First-principles data

When hexagonal TaSb in P63/mmc is calculated with r2SCAN+rVV10, the calculated band gap is 0.00 eV.
We ran HSE06@PBE on trigonal GeSiC2 in P3m1 (P3m1 atomic arrangement with 25% mixed pairs) and found that its calculated band gap is 2.58 eV.
When BiSb in P63/mmc is calculated with HSE, the calculated band gap is 0.00 eV.
We ran HSE06@PBE on wurtzite boron phosphide and found that its calculated band gap is 1.67 eV. Measurements on BP (adamantine, F-43m) find a band gap of 2.0 eV (300 K).
When antifluorite Mg2Ge in Fm-3m is calculated with GW (G0W0@PBE), the calculated band gap is 0.58 eV. When it is measured, the band gap is 0.54 eV (polycrystal).
When InGa4P5 in Imm2 (+4.5% uniaxial strain along [100]) is calculated with PBE0@PBE, the calculated band gap is 2.29 eV.
When monoclinic GeSi3O8 in C2 (at a pressure of 4 GPa) is calculated with GGA-PBEsol, the calculated band gap is 4.78 eV.
When 6H-silicon carbide in P63mc is calculated with GW (G0W0@PBEsol), the calculated band gap is 2.87 eV. Experimentally, it has a band gap of 2.9 eV (6H, 298 K).
We ran GGA-PBEsol on tetragonal Zr4CrC2N3 in I4/mmm (fixed Zr4TiC2N3 cell) and found that its calculated band gap is 0.00 eV.
We ran r²SCAN on Ga2AlP3 in I-4m2 (on the lattice of Ga2AlAs3) and found that its calculated band gap is 1.74 eV.
We ran LDA on SnGe9 in Imm2 (+2.25% uniaxial strain along [100]) and found that its calculated band gap is 0.00 eV. When Ge0.9Sn0.1 (alloy, Fd-3m) is measured, the smallest direct gap is 0.53 eV (film, 59 nm, 82 K, photovoltage spectroscopy).
We ran HSE on orthorhombic InAl2As2Sb in Imm2 (uniaxially strained by +1.6% along [010]) and found that its calculated band gap is 1.34 eV.
When tetragonal ScGaAl2As4 in I4/mmm is calculated with LDA, the calculated band gap is 0.00 eV.
We ran GGA-PBE on trigonal Ga3AlN4 in P3m1 and found that its calculated band gap is 2.35 eV. As measured, Ga3AlN4 (alloy, P63mc) has a band gap of 3.95 eV (film, 106 nm, 300 K, spectroscopic ellipsometry).
We ran GGA-PBE on orthorhombic AgGaSeTe in I212121 and found that its calculated band gap is 0.35 eV.
We ran PW91 on hexagonal Ga2AlN3 in P63mc and found that its calculated band gap is 2.55 eV. As measured, Ga2AlN3 (alloy, P63mc) has a band gap of 4.09 eV (film, photoluminescence peak).